| formula | symmetry | case | theory | volume per atom [Å³ per atom] | expt. |
|---|---|---|---|---|---|
| cubic CdZrF6 (cadmium hexafluorozirconate) | Fm-3m | - | r2SCAN | 18.9 | - |
| tetragonal TiZrSn2As2 | P4mm | - | r²SCAN+D3(BJ)-ATM | 20.6 | - |
| rhombohedral SrPb3S4 | R-3m | +1% uniaxial deformation along [1-100] | LDA | 25.5 | - |
| trigonal SrWF6 | P312 | - | PET-MAD-S 1.6 (machine-learned potential) | 16.9 | - |
| Cd2SnSiP4 | I-4 | -1.2% biaxial strain in the (110) plane | PET-OMat-S (machine-learned potential) | 23.5 | - |
| rhombohedral Zn5S3SeTe | R3m | - | PET-OMat-S (machine-learned potential) | 22.6 | - |
| Lu4Te3S3 | Pm | - | PET-MAD-S 1.6 (machine-learned potential) | 28.7 | - |
| orthorhombic MoP2 (molybdenum diphosphide) | Cmc21 | - | SOGGA11 | 14.7 | - |
| orthorhombic ScCo2CSi | Fmm2 | - | HSE06 | 10.9 | - |
| CaF2-type cobalt disilicide | - | - | PET-OMAD-S (machine-learned potential) | 12.5 | volume 12.87 Å³/atom (diffraction) |
| cubic TaSi | P213 | - | HSE06 | 15.7 | - |
| hexagonal Ba2LiAuAs2 | P-6m2 | +1% isotropic strain within the (10-10) plane | HSE06 | 27.7 | - |
| Bi3S3O2 | I4/mmm | +0.8% biaxial strain in the (001) plane | r²SCAN+D4 | 20.8 | unstrained Bi3S3O2 (I4/mmm): volume 20.31 Å³/atom (diffraction) |
| tetragonal TaCoAl5 | P4/mmm | - | optB86b-vdW | 15.3 | - |
| rhombohedral Li2Cd2PBi | R3m | - | LDA | 21.6 | - |
| cubic Cs2SrOsO6 | Fm-3m | - | PBEsol | 16.5 | - |
| rhombohedral lithium niobate | R3c | -1% isotropic strain within the (0001) plane | PBEsol | 10.4 | unstrained LiNbO3 (R3c): volume 10.55 Å³/atom (diffraction) |
| rhombohedral TlNiF6 | R-3 | - | r2SCAN | 12.9 | - |
| cubic Pd7Ag | Fm-3m | - | r2SCAN | 15.2 | - |
| monoclinic Hg2Br3I | Cm | P = 0.5 GPa | r²SCAN+rVV10 | 32.5 | - |
| orthorhombic SrSnO3 (strontium stannate) | Imma | - | PET-OMAD-S+D3(BJ) (machine-learned potential) | 13.0 | SrSnO3 (Pnma): volume 13.07 Å³/atom (diffraction) |
| tetragonal BaLaCuSe4 | I4mm | - | LDA | 23.7 | - |
| purple plague (AuAl2) | - | +2.4% isotropic strain within the (001) plane | LDA | 18.0 | unstrained AuAl2 (Fm-3m): volume 18.00 Å³/atom (diffraction) |
| tetragonal MnGa2 | P4/mmm | - | r2SCAN | 16.3 | - |
| tetragonal Rh2ZnSi | P4/mmm | - | r2SCAN | 13.0 | - |
| tetragonal BiSO | I4/mmm | - | PBEsol | 18.5 | - |
| tetragonal CoPt2Ni | P4/mmm | - | HSE06 | 13.7 | - |
| tetragonal Cs3AgBr2 | I4/mmm | - | r2SCAN | 50.6 | - |
| tetragonal CsLiI2 | P4/nmm | -1.5% uniaxial deformation along [001] | PBEsol | 39.3 | - |
| BeHgS2 | P-4m2 | -1.5% uniaxial strain along [001] | r2SCAN | 19.5 | - |
| trigonal LaY2NO2 | P-3m1 | - | r²SCAN+SOC | 15.2 | - |
| monoclinic K3RbAu2P2 | Pm | - | r²SCAN+SOC | 28.8 | - |